Simulation summary

| crystal | space group | case | theory | volume [Å³/atom] | expt. |
|---|---|---|---|---|---|
| ZnGeSe | P3m1 | - | LDA | 18.4 | - |
| C4H6N4O3S2 | P-1 | -1% biaxial strain in the (100) plane | r²SCAN+D4 | 10.5 | unstrained C4H6N4O3S2 (P-1): volume 10.81 Å³/atom (100 K, diffraction) |
| SrWF6 | Fm-3m | started as I4/m | PET-MAD-S 1.6 (machine-learned potential) | 21.2 | - |
| SrFeAlSe4 | P4/nbm | at 3 GPa | WC | 23.7 | - |
| Pb2La2ZnW2O12 | R-3 | - | PBEsol | 12.9 | - |
| CClF3 | Cmc21 | at 4 GPa | LDA | 11.3 | - |
| Cd2SnSiP4 | I-4 | - | HSE06 | 23.3 | - |
| Sc2PdCu | P4/mmm | - | r2SCAN | 17.5 | - |
| RhCo3Al4 | P4/mmm | +2.25% uniaxial strain along [001] | PBEsol | 11.8 | - |
| MnIr4CuCd2 | P4/mmm | - | PET-OMat-S (machine-learned potential) | 15.3 | - |
| LiO2I | Cmcm | - | HSE06+D3(BJ) | 15.2 | - |
| TaW6Al | R-3m | - | r²SCAN+SOC | 16.0 | - |